Benchmark for Ba2Si (Pnma)

Formation energy
- calculated, PET-OMAD-S (machine-learned potential): -0.35 eV/atom
- calculated, PBEsol: -0.372 eV/atom
- calculated, HSE06: -0.383 eV/atom
- calculated, PBE: -0.338 eV/atom
- calculated, r²SCAN+rVV10: -0.472 eV/atom
- calculated, r2SCAN: -0.449 eV/atom
- lab: -107 kJ/mol, or -0.371 eV/atom (formation enthalpy, powder, Knudsen effusion vapour pressures)